Calculated properties

Compound & Symmetry & System & Method & Result & experimental value \\
\hline
strontium barium zirconium oxide (SrBaZr$_2$O$_6$) & No. 123 & - & DFT (r2SCAN) & formation energy per atom -3.57 eV per atom & - \\
SnSi$_3$Ge$_4$ & No. 156 & +4.5% shear deformation between [0001] and [1$\bar{1}$00] & PET-OMAD-S (machine-learned potential) & ΔE vs. the undeformed cell 4.693 meV per atom; shearing stress 1.440 GPa & - \\
ZrS2 & - & sheet & MS2 & ionization potential (IP) 6.74 eV & - \\
calcium lead hafnium oxide (CaPbHf$_2$O$_6$) & No. 38 & at 2.5 GPa & DFT (r2SCAN) & calculated minimum direct energy gap 3.739 eV & - \\
Sn5MgO6 & P4mm & - & r2SCAN+rVV10 & cell volume per atom 17.3 A^3/atom & - \\
PbFI & - & freestanding sheet, +0.75% in-plane biaxial strain & vdW-DF-cx & ionization potential (IP) 6.55 eV & - \\
copper gallium sulfide (CuGaS$_2$) & No. 31 & - & DFT-PBEsol & D(E) averaged from about 0.4 eV below to about 0.4 eV above E$_F$ 0.326 states/eV per atom; highest zone-center phonon frequency of the computed cell 295.1 cm-1 & - \\
SbB$_3$N$_4$ & No. 44 & - & GFN1-xTB (tight binding) & cell volume per atom 13.4 A^3/atom & - \\
CsHgSbSe$_3$ & No. 36 & - & DFT (LDA) & conduction-band effective mass 0.19 m_e & - \\
CaCu5-type SrCu5 & P6/mmm & +1.5% biaxial strain in the (0001) plane & DFT-PBE & cell volume per atom 16.7 A^3/atom & unstrained SrCu5 (P6/mmm): volume 16.21 Å³/atom (diffraction) \\
CaVAsO$_6$ & No. 8 & -0.5% (001) biaxial strain & PET-OMAD-S (machine-learned potential) & cell volume per atom 14.5 A^3/atom & - \\
calcium zinc iron oxide (CaZnFe$_4$O$_8$) & No. 160 & -1.5% uniaxial deformation along [1$\bar{1}$00] & DFT-PBE & lattice constant a 5.894 Å; c-axis length 15.52 Å; calculated density 4.815 g/cm³ & - \\